- NiAs-type nickel selenide: GGA-PBE (remark: without LO-TO splitting) highest optical phonon frequency at Γ 211 1/cm
- rhombohedral germanium telluride, -1% (11-20) biaxial strain: SevenNet-0 (machine-learned potential) (remark: without LO-TO splitting) highest optical phonon frequency at Γ 124 1/cm; vs measured: unstrained GeTe (rhombohedral, R3m): highest zone-centre phonon = 122 cm⁻¹ (A1 mode, Raman)
- InAl2Sb3 (space group I-4m2): DFT-LDA (remark: without LO-TO splitting) highest optical phonon frequency at Γ 332 1/cm
- InGaPSb (space group Pmm2): MACE-MPA-0 (machine-learned potential) (remark: without LO-TO splitting) highest optical phonon frequency at Γ 295 1/cm
- rock-salt vanadium nitride (space group Fm-3m): GGA-PBE (remark: without LO-TO splitting) highest optical phonon frequency at Γ 370 1/cm
- cubic cerium dioxide, uniaxial [110] strain of -2%: GGA-PBE (remark: without LO-TO splitting) highest optical phonon frequency at Γ 425 1/cm; vs measured: unstrained CeO2 (fluorite, Fm-3m): highest zone-centre phonon = 465 cm⁻¹
- AgMgBO3 (space group P63/mmc): r2SCAN+rVV10 (remark: without LO-TO splitting) highest optical phonon frequency at Γ 1227 1/cm
- TaSi (space group P63/mmc), pressurized to 1.5 GPa: MACE-MPA-0 (machine-learned potential) (remark: without LO-TO splitting) highest optical phonon frequency at Γ 444 1/cm
- L12 LaPd3, under biaxial strain of -3% in the (001) plane, other dimensions fixed: GGA-PBE (remark: without LO-TO splitting) highest optical phonon frequency at Γ 178 1/cm
- Ga6As (space group R-3m): PET-OMAD-S (machine-learned potential) (remark: without LO-TO splitting) highest optical phonon frequency at Γ 275 1/cm
- GeHf5N8 (space group I-4): GGA-PBE (remark: without LO-TO splitting) highest optical phonon frequency at Γ 779 1/cm
- ZnTe (space group F-43m), +0.8% biaxial strain in the (001) plane: bond-order (force field) (remark: without LO-TO splitting) highest optical phonon frequency at Γ 240 1/cm; vs measured: unstrained ZnTe (zinc blende, F-43m): highest zone-centre phonon = 177 cm⁻¹ (single crystal, 300 K, off-resonance Raman)
- In2CrO6 (space group P-31m), +3% uniaxial strain along [0001]: GGA-PBEsol (remark: without LO-TO splitting) highest optical phonon frequency at Γ 725 1/cm
- BN (boron nitride) (space group Fmm2), +1.5% (010) biaxial strain: DFT-LDA (remark: without LO-TO splitting) highest optical phonon frequency at Γ 1334 1/cm; vs measured: unstrained BN (hexagonal, AA' stacking, P63/mmc): highest zone-centre phonon = 1366 cm⁻¹ (Raman spectroscopy)
- Cd3SeTe2 (space group P3m1), at 1.5 GPa: bond-order (force field) (remark: without LO-TO splitting) highest optical phonon frequency at Γ 217 1/cm
- B2 CuPd, -2% (001) biaxial strain: SevenNet-0 (machine-learned potential) (remark: without LO-TO splitting) highest optical phonon frequency at Γ 198 1/cm